DFT results

Q: What does DFT (PBEsol) give for AlWTa2 (P4/mmm)?
A: The bulk modulus B0 is 208 GPa.

Task: estimate the HSE06 hybrid DFT result for CsLaCdTe3 (Cmcm) (-0.75% uniaxial strain along [100]).
Answer: average volume per atom 41 Å³/atom
When unstrained CsLaCdTe3 (Cmcm) is measured, the volume is 39.28 Å³/atom (293 K, diffraction).

Q: What does LDA+SOC give for L11 CoPt?
A: The magnetization M is 1.0 Bohr magnetons per atom.
As measured, CoPt (CuAu type, P4/mmm) has a saturation moment per atom of 1 μB (0 K, ordered state).

Task: estimate the HSE06 hybrid DFT result for Ni2Pt5Co2Ru (P2/m).
Answer: theoretical bandgap 0.0 eV

Task: estimate the v2-sregTM result for Fe2Pr2O3Se2 (I4/mmm) (-1.5% (001) biaxial strain).
Answer: D(E) averaged from about 0.2 eV below to about 0.2 eV above EF 0.790 states/eV per atom, spin polarization ratio near the Fermi energy 76.91 % and largest local magnetic moment (spin contribution) 3.066 μ_B

Q: What does r2SCAN meta-GGA give for CdMnOS (Pmmn) (spins parallel)?
A: The magnetization M is 1.1 Bohr magnetons per atom.

Q: What does MN15-L give for C14 Co2Ta?
A: The theoretical bandgap is 0.0 eV.

Task: estimate the HSE06 hybrid DFT result for Ag6SeO6 (R-3) (-2% biaxial strain in the (11-20) plane).
Answer: theoretical bandgap 0.9 eV